Calculated properties

When rock-salt CsBr (Fm-3m) ((001) in-plane biaxial strain of -3%) is calculated with DFT (PBE) (remark: without LO-TO splitting), the highest zone-center phonon is 81 cm⁻¹. In the lab, unstrained CsBr (Pm-3m) shows a highest zone-centre phonon of 76.39 cm⁻¹ (measured phonon dispersion).
We ran rev-vdW-DF2 on AsI3 (R-3) (at 1 GPa) (remark: without LO-TO splitting) and found that its highest zone-center phonon is 198 cm⁻¹. As measured, AsI3 (R-3) at ambient pressure has a highest zone-centre phonon of 216 cm⁻¹ (solid-state vibrational spectra).
When InGaAlAs3 (Cm) is calculated with PBE+D3 (remark: without LO-TO splitting), the highest zone-center phonon is 346 cm⁻¹.
We ran rigid-ion Morse (force field) on SnGeSi2O8 (C2) (remark: without LO-TO splitting) and found that its highest zone-center phonon is 1069 cm⁻¹.
We ran DFT-LDA on RbCaF3 (Pm-3m) (remark: without LO-TO splitting) and found that its highest zone-center phonon is 456 cm⁻¹.
We ran PET-MAD-S 1.6 (machine-learned potential) on SnC9Si6 (P3m1) (remark: without LO-TO splitting) and found that its highest zone-center phonon is 1239 cm⁻¹.
When InAlSb2 (P3m1) is calculated with PET-OMat-S (machine-learned potential) (remark: without LO-TO splitting), the highest zone-center phonon is 290 cm⁻¹.
We ran DFT-LDA on TiN (-4.5% equibiaxial strain in (001), other strain components zero) (remark: without LO-TO splitting) and found that its highest zone-center phonon is 706 cm⁻¹.